First-principles data

Task: estimate the DFT (r2SCAN) result for NaYTe2 (space group R-3m).
Answer: r2SCAN electronic dielectric constant 6.55

Task: estimate the RPA, on RPBE's structures result for the (0001) surface of Zr-Co-Ga compound Zr2Co3Ga (space group P6_3/mmc).
Answer: CO adsorption energy (RPA) -1.60 eV

Q: What does hybrid DFT (HSE06) give for Bi2Ge3Te6 (space group R3m)?
A: The theoretical energy gap is 0.0 eV.
In experiments on Bi2Ge3Te6 (R-3m), the band gap is 0.24 eV (0 K, intrinsic conductivity against temperature).

Q: What does r2SCAN with independent particles and G0W0's gap, at 589 nm give for orthorhombic CaTiO3 (space group Pnma) (gap: G0W0, wavelength: 589, thickness: 500)?
A: The refractive index n at 589 nm (below the direct band gap) is 2.27 and the double refraction at 589 nm (if that is longer than the direct-gap wavelength) is 0.005.

Q: What does DFT (r2SCAN) give for GeVF5 (space group C2/c)?
A: The formation energy from the elements is -2.8 eV atom⁻¹.

Task: estimate the r2SCAN+rVV10 result for the Sr-Pd-Bi compound Sr2Pd2Bi3 (space group C2/m).
Answer: formation energy from the elements -0.7 eV atom⁻¹

Task: estimate the DFT (r2SCAN) result for the (211) surface of lithium aluminum disulfide (LiAlS2) (space group I-42d).
Answer: surface energy σ 0.8 J m-2

Q: What does r2SCAN+rVV10 give for Cu2BeSnTe4 (copper beryllium tin telluride) (space group I-4)?
A: The elastic shear modulus is 28 GPa and the elastic modulus is 71 GPa.

Q: What does r2SCAN+rVV10 give for CuC6N4H6 (space group P2_1/c)?
A: The degree of elongation of the equilibrium particle shape is 1.36, the flatness of the crystal's equilibrium form is 1.67, the average surface energy of the equilibrium crystal shape is 0.24 J m-2 and the ΔEf (5 nm particle) is 0.061 eV atom⁻¹.

Q: What does DFT (r2SCAN) give for Ac2Ru (space group Pnma)?
A: The formation energy from the elements is -0.2 eV atom⁻¹.

Q: What does DFT (r2SCAN) give for AcPdSi (actinium palladium silicide) (space group P6_3/mmc)?
A: The bulk modulus is 89 GPa.

Q: What does DFT (r2SCAN) give for SrRh6As4 (space group P-6m2)?
A: The magnetic moment per atom is 0.0 μ_B/atom.

Task: estimate the DFT (r2SCAN) result for Sc3Fe4Ge4 (space group Immm).
Answer: maximum atomic magnetic moment μ_max 2.55 Bohr magnetons, magnetization 0.00 T, Fermi-level spin polarization magnitude 0.00 % and energy gain of the FM state over the most stable alternative spin configuration -50 meV per magnetic atom

Q: What does r2SCAN+rVV10 give for Rh7VSe36Cl24 (space group P1) (remark: the magnetic order is undecided)?
A: The maximum atomic magnetic moment μ_max is 1.59 Bohr magnetons, the magnetization is 0.01 T and the energy gain of the FM state over the most stable alternative spin configuration is 0.0 meV per magnetic atom.

Task: estimate the r2SCAN+rVV10 result for Ca3MgTe4 (calcium magnesium telluride) (space group Pm-3m).
Answer: volumetric mass density 4.43 g/cm3 and cohesive energy 3.95 eV atom⁻¹

Q: What does DFT (r2SCAN) give for Ba3SnO4 (barium tin oxide) (space group Pmn2_1)?
A: The r2SCAN electronic dielectric constant is 4.57.